DFT results

Calculations on the Ag-Cu-Ni-Sn compound Ag3Cu2NiSn2 (Pmm2) (biaxial ε∥ = -0.5%, (010) plane) with DFT (LDA) yield an electronic density of states near the Fermi level (within about 0.2 eV) of 0.337 states/eV per atom and a mean in-plane normal stress in the tension-positive convention of -0.860 GPa.

Calculations on CoNi3Ge2Si2 (Pm) (+0.5% uniaxial strain along [001]) with DFT-PBEsol yield an electronic density of states near the Fermi level (within about 0.2 eV) of 0.300 states/eV per atom, a total energy per atom referenced to zero strain of 0.123 meV per atom and a σ (uniaxial, tension positive) of 0.647 GPa.

Calculations on SrNi2Ge2 (strontium nickel germanide) (I4/mmm) with DFT-PBE yield an electronic density of states near the Fermi level (within about 0.2 eV) of 0.643 states/eV per atom.

With DFT-r2SCAN, we obtain for the Pd-Cu-Sn compound PdCu5Sn2 (Pm) (-0.5% axial strain in the [100] direction) an electronic density of states near the Fermi level (within about 0.2 eV) of 0.294 states/eV per atom, a total energy per atom referenced to zero strain of 0.117 meV per atom and a σ (uniaxial, tension positive) of -0.650 GPa.

With DFT-PBE, we obtain for Co (Fm-3m) an electronic density of states near the Fermi level (within about 0.2 eV) of 1.127 states/eV per atom, a mean Fermi velocity ⟨vF⟩ of 3.788 10⁵ m/s, a spin polarization near EF of -73.44 % and a largest single-site spin moment (m_max) of 1.659 μ_B. Experimentally, Co (cubic close-packed (fcc), nanocrystalline, Fm-3m) has an ordered moment of 1.8 μB (film, 21.6 nm, for Co, 300 K, SQUID magnetometry).

With DFT-PBEsol, we obtain for the Pt-Au compound PtAu (P-6m2) an electronic density of states near the Fermi level (within about 0.2 eV) of 0.518 states/eV per atom, a mean Fermi velocity ⟨vF⟩ of 7.129 10⁵ m/s, a G_VRH of 55.76 GPa, a polycrystalline Young's modulus (Hill) of 154.6 GPa, an energy relative to the CuPt-type phase of 27.20 meV per atom and a Poisson's ratio (Voigt–Reuss–Hill average) of 0.387.

With DFT-PBEsol, we obtain for ordered W0.8Mo0.2 (R-3m) (+2% biaxial (0001) strain at constant perpendicular cell length) an electronic density of states near the Fermi level (within about 0.2 eV) of 0.470 states/eV per atom, a total energy per atom referenced to zero strain of 26.76 meV per atom and a mean in-plane normal stress in the tension-positive convention of 13.07 GPa.

With PW91, we obtain for ordered K0.5Na1.5Ga3 (I4mm) an electronic density of states near the Fermi level (within about 0.2 eV) of 0.067 states/eV per atom.

Calculations on PdPt3Ge2Si2 (Pm) (biaxial ε∥ = +2.4%, (001) plane) with revPBE yield an electronic density of states near the Fermi level (within about 0.2 eV) of 0.257 states/eV per atom.

With SCAN, we obtain for Ni2AsSb (P-6m2) (at 8 GPa) an electronic density of states near the Fermi level (within about 0.2 eV) of 0.389 states/eV per atom and a mean Fermi velocity ⟨vF⟩ of 6.972 10⁵ m/s.

With DFT-PBEsol, we obtain for TaNb3WC5 (tantalum niobium tungsten carbide) (R3m) an electronic density of states near the Fermi level (within about 0.2 eV) of 0.363 states/eV per atom.

With DFT-r2SCAN, we obtain for Ni2BiBr (nickel bismuth bromide) (R-3m) (under 2 GPa) an electronic density of states near the Fermi level (within about 0.2 eV) of 0.609 states/eV per atom and a mean Fermi velocity ⟨vF⟩ of 3.814 10⁵ m/s.